Computed values

According to LDA, CaMgF4 in P4/mmm has a formation energy of -3.90 eV per atom.

According to PBE, a sheet of tantalum nickel selenide has a density of states within about 0.2 eV of the Fermi level of 0.204 states/eV per atom.

At the rev-vdW-DF2 level, GeSn₂ZnO₄ in P4mm shows a volume of 16.8 Å³ per atom.

According to PBE+D3(BJ), PbHgI₄ in P3m1 has an electron effective mass of 0.58 electron masses.

According to PBE, Ga₃As₂Sb in P3m1 (remark: doubtful: the k-mesh, or the interpolation on it, may be too coarse) has a longitudinal speed of sound in a polycrystal of 4.321 km/s, a transverse speed of sound in a polycrystal of 2.431 km/s and an elastic Debye temperature of 271.9 K.

According to PBE, W₆C₅ in C2/m has a density of 15.86 g/cm³, a mean distance to the nearest neighbour of 2.157 Å, a lattice constant a of 5.309 Å, a lattice constant b of 9.200 Å, a lattice constant c of 5.287 Å and a β of the conventional cell of 109.4 °.

According to PBE+D3(BJ), InGa3Te4 in P3m1 has a shear modulus (Hill average) of 16.57 GPa, a Young's modulus (Hill average) of 41.10 GPa, an elastic constant C11 of 66.66 GPa, an elastic constant C12 of 19.72 GPa and an elastic constant C13 of 11.83 GPa.

According to rev-vdW-DF2, CdCl2-type nickel(II) iodide (remark: not the ground state) has a magnetic moment of 0.66 μB per atom.

At the PET-OMat-S (machine-learned potential) level, HfZr₂VN₄ in Pmm2 (remark: without LO-TO splitting) shows a highest zone-center phonon of 566 cm⁻¹.

According to PBE0@PBE, Cs₂Au₂Br₃Cl₃ in Fmm2 (-1.2% (100) biaxial strain) has a calculated smallest direct gap of 1.792 eV.

At the rVV10 level, thallium lead iodide in Pm3̄m shows an electron effective mass of 0.16 electron masses.

At the SevenNet-0 (machine-learned potential) level, Ca2NiVO6 in P4/mmm shows an elastic constant C44 of 59.26 GPa.

According to PET-OMat-S (machine-learned potential), RuBiFe₂O₆ in R3 (remark: without LO-TO splitting) has a highest zone-center phonon of 547 cm⁻¹.

At the PBEsol level, FeNiSn₂ in P6/mmm shows a density of states within about 0.4 eV of the Fermi level of 0.744 states/eV per atom, a spin polarisation near the Fermi level of -20.50 % and a largest spin moment on one atom of 1.784 μB.

According to MS2, PtHg₂ in P4/mmm has a density of states within about 0.2 eV of the Fermi level of 0.323 states/eV per atom and a mean Fermi velocity of 9.456 10⁵ m/s.

According to PBE, Cu₂In₂S₃Se in C2 (ε_[010] = +1%, uniaxial) (remark: without LO-TO splitting) has a highest zone-center phonon of 290 cm⁻¹.

According to PBEsol, Ga₃P₂As in P3m1 has a hole mass (harmonic mean over directions) of 0.164 m_e.

At the GFN1-xTB (tight binding) level, WRu11 in R32 (remark: without LO-TO splitting) shows a highest zone-center phonon of 207 cm⁻¹.

At the PBE level, Pt3Si7 in Im-3m shows a formation energy of -0.16 eV per atom.

At the PBEsol level, MnCo6Pt in P4/mmm (+1.5% biaxial strain in the (100) plane) shows a lattice constant c of 7.164 Å, a density of 11.16 g/cm³, a mean distance to the nearest neighbour of 2.469 Å, a shortest distance from Co to its first shell of neighbours of 2.452 Å, a longest distance from Co to its first shell of neighbours of 2.584 Å and a strain normal to the (100) plane of -1.256 %.

At the r2SCAN level, In₃P₂As in I4̄m2 (+1.6% biaxial strain parallel to (100), zero out-of-plane strain) shows a mean distance to the nearest neighbour of 2.601 Å, a shortest distance from As to its first shell of neighbours of 2.647 Å and a longest distance from As to its first shell of neighbours of 2.657 Å.

At the PBEsol level, Ti₂ZnSn in Pmmm (P = 3 GPa) shows a lowest optical phonon at the zone centre (negative if imaginary) of 119.9 cm⁻¹.

At the PBEsol level, CoNiCu in P3m1 shows a density of states within about 0.2 eV of the Fermi level of 1.052 states/eV per atom, a mean Fermi velocity of 3.056 10⁵ m/s, a spin polarisation near the Fermi level of -66.62 % and a largest spin moment on one atom of 1.623 μB.

According to GFN1-xTB (tight binding), InGaP₂ in P3m1 has a volume of 24.1 Å³ per atom.

At the PBEsol+U level, ScZnAlO₄ in R3m shows a volume of 10.6 Å³ per atom.

According to PBE, Li2Co3BiO8 in R-3m has a calculated smallest direct gap of 0.789 eV.

At the SevenNet-0 (machine-learned potential) level, VMoN₂ in R3̄m (remark: without LO-TO splitting) shows a highest zone-center phonon of 501 cm⁻¹.

According to r2SCAN, Bi₂RuFeO₆ in C2/m has a magnetic moment of 0.60 μB per atom.

At the r2SCAN level, WC-type MoN in P-6m2 (+2.4% biaxial strain in the (0001) plane) shows a density of states within about 0.2 eV of the Fermi level of 0.555 states/eV per atom, a mean Fermi velocity of 6.116 10⁵ m/s, an energy relative to the unstrained cell of 23.11 meV/atom and a mean in-plane stress, positive in tension of 15.08 GPa.

At the LDA level, 2H-molybdenum ditelluride in P6₃/mmc shows an elastic constant C33 of 58.50 GPa, an elastic constant C44 of 26.26 GPa and a Poisson's ratio (Hill average) of 0.194. As measured, it has a C33 of 54 GPa (Raman interlayer breathing mode frequencies) and a C44 of 25 GPa (Raman interlayer shear mode frequencies).

According to PBEsol, InAlAsBi in Pmm2 (-3% (100) biaxial strain) has a volume of 28.7 Å³ per atom.

At the PBE+D3(BJ) level, HfTiSSe3 in P3m1 (+1.5% uniaxial strain along [11-20], other dimensions held) shows a mean distance to the nearest neighbour of 2.562 Å, a shortest distance from Hf to its first shell of neighbours of 2.520 Å and a longest distance from Hf to its first shell of neighbours of 2.663 Å.